{"formula": "Ga2Al2BAs5", "sg": "R3m", "case": "+0.5% biaxial strain in the (10-10) plane", "xc": "r2SCAN50", "average volume per atom [Å³ per atom]": 20.6}
{"formula": "Ti2Pt2Ni2InAl", "sg": "P-4m2", "case": "+0.5% uniaxial strain along [001]", "xc": "SevenNet-0 (machine-learned potential)", "average volume per atom [Å³ per atom]": 15.0}
{"formula": "HgCd2MgSe4", "sg": "No. 121", "case": "+2.4% (001) biaxial strain", "xc": "OFR2", "average volume per atom [Å³ per atom]": 28.1}
{"formula": "chalcopyrite MgSiP2", "sg": "No. 122", "case": "-1% uniaxial strain parallel to [110]", "measured": "unstrained MgSiP2 (I-42d): volume 20.65 Å³/atom (diffraction)", "xc": "BLYP", "average volume per atom [Å³ per atom]": 21.9}
{"formula": "Al2Pt3Sr", "sg": "No. 191", "measured": "volume 18.02 Å³/atom (293 K, diffraction)", "xc": "optB88-vdW", "average volume per atom [Å³ per atom]": 18.6}
{"formula": "Al4Ga2AsSb5", "sg": "No. 156", "xc": "r2SCAN+SOC", "average volume per atom [Å³ per atom]": 28.1}
{"formula": "La2TeSeCl2", "sg": "No. 25", "xc": "DFT-LDA", "average volume per atom [Å³ per atom]": 32.9}
{"formula": "Zn5BeS4Te2", "sg": "No. 156", "xc": "PET-MAD-S 1.6 (machine-learned potential)", "average volume per atom [Å³ per atom]": 21.5}
{"formula": "Rh5Mg", "sg": "No. 155", "case": "+2.4% (0001) biaxial strain", "xc": "DFT (PBEsol)", "average volume per atom [Å³ per atom]": 14.2}
{"formula": "Sn3Pb2Si3", "sg": "Amm2", "xc": "DFT (PBEsol)", "average volume per atom [Å³ per atom]": 30.1}
{"formula": "Sn3Ge2C", "sg": "No. 119", "xc": "r2SCAN meta-GGA", "average volume per atom [Å³ per atom]": 24.1}
{"formula": "Sc3GeSe2", "sg": "No. 71", "case": "-1.5% uniaxial strain parallel to [100]", "xc": "HSE06 hybrid DFT", "average volume per atom [Å³ per atom]": 20.3}